First-principles data

When ZrTaNbN3 (Amm2) (+1.5% strain applied along the [100] axis) is calculated with PBEsol, the length of lattice vector a is 5.601 Å, the b is 3.003 Å, the cell parameter along the c axis is 15.61 Å, the volumetric mass density is 10.30 g cm⁻³, the average nearest-neighbor distance ⟨d_NN⟩ is 2.196 Å and the shortest Zr–neighbor distance in the first coordination shell is 2.250 Å.
We ran rigid-ion Morse (force field) on Sc2SnSiO7 (Cm) (remark: doubtful: it relaxed to a cell whose proportions differ from the given one's by over 8%) and found that its volume is 13.4 Å3/atom.
We ran PBE on bismuth orthovanadate (P-4m2) (in the BiNbO4 lattice) and found that its average nearest-neighbor distance ⟨d_NN⟩ is 2.079 Å and its average distance from the V site to its 4 nearest neighbors is 1.944 Å.
We ran PBE+U on Gd3Al2Sb3P6 (I-43m) and found that its highest spin magnetic moment among all atomic sites is 7.050 Bohr magnetons.
We ran RPBE on MgCdSe2 (R3m) (-1% biaxial strain in the (10-10) plane) and found that its E_strain is 1.209 meV/atom and its average in-plane stress (tensile positive) is -0.658 GPa.
We ran r2SCAN on Ta2Nb2TiMoN6 (P-6) and found that its volumetric mass density is 9.643 g cm⁻³, its average nearest-neighbor distance ⟨d_NN⟩ is 2.065 Å, its length of lattice vector a is 5.177 Å, its cell parameter along the c axis is 5.754 Å and its average distance from the Ti site to its 6 nearest neighbors is 2.140 Å.
When HfZrTi2N4 (Cmme) is calculated with PBE, the theoretical band gap is 0.00 eV.
We ran LAK on HfMn2 (P63/mmc) (remark: doubtful: it includes the strain energy of another functional's geometry) and found that its formation energy per atom is 0.44 eV atom⁻¹. In the lab, HfMn2 (P63/mmc) shows a formation enthalpy of -61 kJ/mol (give or take 0.021, by direct synthesis calorimetry).